First-principles data

α-Zn₂V₂O₇ [C2/c]
functional: r²SCAN
bulk modulus B: 62 GPa
measured: bulk modulus 58 GPa (powder, synchrotron XRD under pressure)

Sr5Ca3Si4 [Pm]
functional: r2SCAN+rVV10
bulk modulus B: 36 GPa

Sc7In3N2 [Cmmm]
functional: r²SCAN
bulk modulus B: 97 GPa

In₂Se₂S [I4₁md]
functional: r²SCAN
bulk modulus B: 19 GPa

VBO₄ [I-4]
functional: r2SCAN+rVV10
bulk modulus B: 22 GPa

Nb₅H₄ [I4/m]
functional: r²SCAN
bulk modulus B: 190 GPa

Ni₂CrS₄ [Cm]
functional: r²SCAN
bulk modulus B: 81 GPa

Ti₂S₃ [C2/m], spin-paired calculation
functional: r²SCAN
bulk modulus B: 89 GPa

BaSc2O4 [C2/c]
functional: r²SCAN
bulk modulus B: 129 GPa

alpha-Sr₂VO₄ [I4/mmm]
functional: r2SCAN+U
bulk modulus B: 131 GPa
measured: bulk modulus 135 GPa (powder, Vinet fit)

Al₂SiSe [I-42d]
functional: r2SCAN+rVV10
bulk modulus B: 67 GPa

Tl2Hg3Te4 [C2/c]
functional: r2SCAN+rVV10
bulk modulus B: 25 GPa

Y₂Ru₂O₇ pyrochlore
functional: r²SCAN
bulk modulus B: 208 GPa

Ni4AlGe3 [R3]
functional: r²SCAN
bulk modulus B: 161 GPa

AcVO₄ [I4₁/amd]
functional: r2SCAN+U
bulk modulus B: 106 GPa

B2 FeSi
functional: r²SCAN
bulk modulus B: 271 GPa
measured: bulk modulus 225 GPa (powder, experimental equation of state to 67 GPa)